First-principles data

formula & space group & system & functional & remark & result & experiment \\
\hline
CrTh(PO4)2 & P-1 & - & r2SCAN+U & - & volume 11.7 A^3/atom & - \\
LiNdS2 & C2/m & - & hybrid DFT (HSE06) & 4f levels left out & theoretical energy band gap 1.81 eV & - \\
BBeGaS4 & I-4 & - & HSEsol & - & theoretical min. direct gap 3.65 eV; volumetric mass density 3.13 g/cm^3 & - \\
AlKMnO4 & P2/m & - & r2SCAN+U & - & maximum magnetic moment on an individual atom 2.66 μB; μ_0M_s 0.00 T; energy advantage of parallel spin alignment over the best alternative arrangement -3 meV per magnetic atom & - \\
GaILa & P-3m1 & - & r2SCAN+rVV10 & - & ΔHf -1.31 eV/atom & - \\
Ruddlesden-Popper barium orthoplumbate & - & compare: elements & RPBE & - & electronic band gap from the Hammer–Hansen–Nørskov (RPBE) functional 1.16 eV & band gap 1.45 eV (powder, diffuse reflectance) \\
NiB (nickel monoboride) & Cmcm & - & DFT (PBE) & - & ΔHf -0.24 eV/atom & formation enthalpy -46.4 kJ/mol (orthorhombic, 298 K) \\
MnPt3Si & P4/nmm & - & DFT (PBE) & - & maximum magnetic moment on an individual atom 3.69 μB; μ_0M_s 0.00 T; abs(P(EF)) 0.0 %; energy advantage of parallel spin alignment over the best alternative arrangement -266 meV per magnetic atom & - \\
SrCeScO4 & Cmc21 & - & r2SCAN+U & the magnetic order is undecided & net magnetic moment μ 0.14 μB/atom & - \\
chalcopyrite magnesium silicon arsenide & - & - & hybrid DFT (HSE06) & - & theoretical energy band gap 1.78 eV & band gap 1.83 eV \\
CsORb & Pnma & - & r2SCAN+rVV10 & - & volumetric mass density 5.15 g/cm^3; decomposition energy (negative if stable) 16 meV/atom; cohesive energy per atom 2.63 eV/atom & - \\
BaYCuTe3 & Cmcm & - & DFT (PBEsol) & - & volume 29.8 A^3/atom & volume 30.44 Å³/atom (diffraction) \\
CdNa2O2 & Pna21 & - & hybrid DFT (HSE06) & - & theoretical energy band gap 1.90 eV & - \\
B4Co4Y & P42/n & - & DFT (r2SCAN) & - & volume 10.0 A^3/atom & - \\
monoclinic potassium trifluorochromate(II) & - & - & DFT (r2SCAN) & - & theoretical min. direct gap 1.54 eV & - \\
squaric acid (C4H2O4) & - & - & r2SCAN+rVV10 & - & volumetric mass density 2.02 g/cm^3; decomposition energy (negative if stable) 303 meV/atom; cohesive energy per atom 5.33 eV/atom & - \\
B4Os5W2 & R-3m & - & DFT (PBE) & - & volumetric mass density 17.34 g/cm^3; decomposition energy (negative if stable) 82 meV/atom; cohesive energy per atom 7.76 eV/atom; DOS at the Fermi level 0.38 per eV per atom & - \\
PdSe5Ta2 & C2/m & - & DFT (r2SCAN) & - & volume 21.8 A^3/atom & - \\
Al2BaO6Si & P1 & - & DFT (r2SCAN) & - & volume 13.5 A^3/atom & - \\
Fe3Lu4O12 & C2 & - & r2SCAN+U & - & volumetric mass density 8.06 g/cm^3; decomposition energy (negative if stable) 63 meV/atom & - \\
Au2Cl4F2Hf & Fmmm & - & r2SCAN+rVV10 & - & volume 24.0 A^3/atom & - \\
GdIr4Ni & P63/mmc & - & DFT (r2SCAN) & - & maximum magnetic moment on an individual atom 7.03 μB; μ_0M_s 0.80 T; abs(P(EF)) 2 %; energy advantage of parallel spin alignment over the best alternative arrangement 3 meV per magnetic atom & - \\
F8MnSb & Cmmm & - & r2SCAN+U+rVV10 & - & ΔHf -2.53 eV/atom & - \\
ZrMn6Ga2Ge4 & P6/mmm & - & DFT (r2SCAN) & - & volumetric mass density 7.62 g/cm^3; decomposition energy (negative if stable) 59 meV/atom; cohesive energy per atom 3.81 eV/atom; DOS at the Fermi level 0.42 per eV per atom & - \\
BiFeO3 & P2/c & - & DFT (r2SCAN) & - & net magnetic moment μ 0.00 μB/atom & BiFeO3 (perovskite): saturation moment per atom 0.01 μB (in a saturating field, 5 K, weak ferromagnetism of canted antiferromagnet, epitaxial film, SQUID magnetometry) \\
Cl6InK3Mn & R-3m & - & r2SCAN+U+rVV10 & - & volume 31.1 A^3/atom & - \\
Co3H3Te2O12 & P1 & - & r2SCAN+rVV10 & the magnetic order is undecided & maximum magnetic moment on an individual atom 2.86 μB; μ_0M_s 0.25 T; energy advantage of parallel spin alignment over the best alternative arrangement 0.0 meV per magnetic atom & - \\
MnSe2V & R3m & - & DFT (r2SCAN) & - & ΔHf -0.91 eV/atom & - \\
Co2Ge2Y & I4/mmm & - & DFT (r2SCAN) & - & net magnetic moment μ 0.00 μB/atom & - \\
BGeLiO3 & P-3 & - & hybrid DFT (HSE06) & - & net magnetic moment μ 0.00 μB/atom & - \\
CrFeO3 & R-3 & - & r2SCAN+U & - & bulk elastic modulus 222 GPa & - \\
NaMnZr2F11 & C2/m & - & r2SCAN+U & - & theoretical min. direct gap 4.36 eV & - \\